{"formula": "PdSe2 (palladium diselenide)", "sg": "Pa-3, #205", "case": "(001) face, 9.3 Å thick film", "experiment": "PdSe2 (puckered pentagonal layered, Pbca): work function = 4.88 eV (film, 20 layers, Kelvin probe force microscopy)", "xc": "GGA-PBEsol", "work function Φ [eV]": 4.78}
{"formula": "Na (sodium)", "sg": "P63/mmc, #194", "case": "(0001) face, 15.5 Å thick film", "experiment": "Na (Im-3m): work function = 2.75 eV", "xc": "r2SCAN+D3(BJ)", "work function Φ [eV]": 2.93}
{"formula": "CoNiCu", "sg": "Imm2, #44", "case": "(100) face, 4.9 Å thick film", "xc": "GGA-PBEsol", "work function Φ [eV]": 4.56}
{"formula": "t-tellurium", "case": "(10-11) face, 18.9 Å thick film", "experiment": "Te (hexagonal, P3121): work function = 4.95 eV", "xc": "GGA-PBE", "remark": "doubtful: the cells may differ in a second way, such as a distortion that only some of them made, so their differences needn't come from the stated change", "work function Φ [eV]": 4.71}
{"formula": "MnP-type palladium monosilicide", "case": "(010) face, 8.6 Å thick film", "xc": "GGA-PBE", "work function Φ [eV]": 4.69}
{"formula": "TiSnSe4", "sg": "P2/m, #10", "case": "sheet, 1 ML", "xc": "DFT-LDA", "work function Φ [eV]": 5.95}
{"formula": "hcp scandium", "sg": "P63/mmc, #194", "case": "(0001) face, 5.1 Å thick film", "experiment": "Sc (hcp, P63/mmc): work function = 3.5 eV", "xc": "rSCAN", "work function Φ [eV]": 3.70}
{"formula": "BAlSb2", "sg": "R3m, #160", "case": "(11-20) face, 6.1 Å thick film", "xc": "GGA-PBE", "work function Φ [eV]": 4.06}
{"formula": "RuIr", "sg": "P-6m2, #187", "case": "(11-20) face, 6.8 Å thick film", "xc": "GGA-PBE", "work function Φ [eV]": 4.61}
{"formula": "GeBi2Te4", "case": "Ti substituting for Bi (site 2 of 2) in a sheet, 1 in 8", "xc": "GGA-PBEsol", "remark": "doubtful", "work function Φ [eV]": 4.40}
{"formula": "Ru2GeSi", "sg": "P21, #4", "case": "(100) face, 4.8 Å thick film", "xc": "GGA-PBEsol", "work function Φ [eV]": 4.70}
{"formula": "Ta2WMo2", "sg": "C2/m, #12", "case": "(100) face, 19.6 Å thick film", "xc": "GGA-PBEsol", "work function Φ [eV]": 3.67}
{"formula": "WGeSi", "sg": "I4mm, #107", "case": "(110) face, 11.6 Å thick film", "xc": "r2SCAN+D3(BJ)-ATM", "work function Φ [eV]": 4.26}
{"formula": "TiNbC2", "sg": "R-3m", "case": "(11-20) surface, 9.3 Å film", "xc": "GGA-PBEsol", "work function Φ [eV]": 3.95}
{"formula": "2H-AgCoO2", "sg": "P63/mmc", "case": "(11-20) surface, 7.2 Å film", "xc": "GGA-PBE", "work function Φ [eV]": 4.52}
{"formula": "Hf4PdCd", "sg": "C2/m, #12", "case": "(100) face, 11.8 Å thick film", "xc": "r²SCAN", "work function Φ [eV]": 3.99}
{"formula": "tetrataenite (NiFe)", "case": "(110) face, 8.8 Å thick film", "xc": "GGA-PBEsol", "work function Φ [eV]": 4.71}
{"formula": "TaN (tantalum nitride)", "sg": "P-62m, #189", "case": "(10-10) face, 10.6 Å thick film", "experiment": "TaN (phase not stated): work function = 4.3 eV (film, approximate, gate metal)", "xc": "GGA-PBE", "work function Φ [eV]": 3.83}
{"formula": "SnGe", "sg": "P-3m1", "case": "(10-10) surface, 11.3 Å film, hydrogen-capped", "xc": "GGA-PBE", "work function Φ [eV]": 4.39}
{"formula": "Ta2AsP", "sg": "Imm2", "case": "(010) surface, 5.1 Å film", "xc": "GGA-PBEsol", "work function Φ [eV]": 4.58}
{"formula": "EuGe2-type strontium digermanide", "case": "(11-20) face, 6.2 Å thick film", "xc": "r²SCAN", "remark": "doubtful: the cell may not be fully relaxed", "work function Φ [eV]": 3.51}
{"formula": "RuPb2", "sg": "P42/mnm", "case": "(100) surface, 16.8 Å film", "xc": "PW91", "work function Φ [eV]": 3.95}
{"formula": "SnCuO2", "sg": "P4mm, #99", "case": "sheet, 4 monolayers", "xc": "r2SCAN+D3(BJ)", "remark": "doubtful", "work function Φ [eV]": 5.13}
{"formula": "WN (tungsten mononitride)", "case": "(10-10) film, thickness of about 8 Å, with substitution of the outermost W by Ga", "xc": "GGA-PBE", "work function Φ [eV]": 5.84}
{"formula": "Cu3Si (tricopper silicide)", "case": "(100) film, roughly 7 angstroms thick", "xc": "GGA-PBE", "work function Φ [eV]": 4.59}
{"formula": "AuPdSn2", "sg": "P-3m1, #164", "case": "(11-20) face, 4.2 Å thick film", "xc": "GGA-PBE", "work function Φ [eV]": 4.28}
{"formula": "RhGe", "sg": "Pnma", "case": "(100) surface, 8.5 Å film", "xc": "AM05", "work function Φ [eV]": 4.50}
{"formula": "Nb2Mo3", "sg": "C2/m", "case": "(100) surface, 19.4 Å film", "xc": "r2SCAN+rVV10", "work function Φ [eV]": 4.11}
{"formula": "1T-chromium ditelluride", "case": "sheet, 1 ML", "xc": "DFT-LDA", "work function Φ [eV]": 5.45}
{"formula": "W2Mo", "sg": "I4/mmm, #139", "case": "(001) face, 9.5 Å thick film", "xc": "GGA-PBE", "work function Φ [eV]": 3.41}
{"formula": "MoReS3Se", "sg": "Pm, #6", "case": "sheet, 1 ML", "xc": "DFT-LDA", "remark": "doubtful", "work function Φ [eV]": 4.39}
{"formula": "α-titanium trichloride", "case": "sheet, 1 ML", "xc": "rev-vdW-DF2", "work function Φ [eV]": 5.37}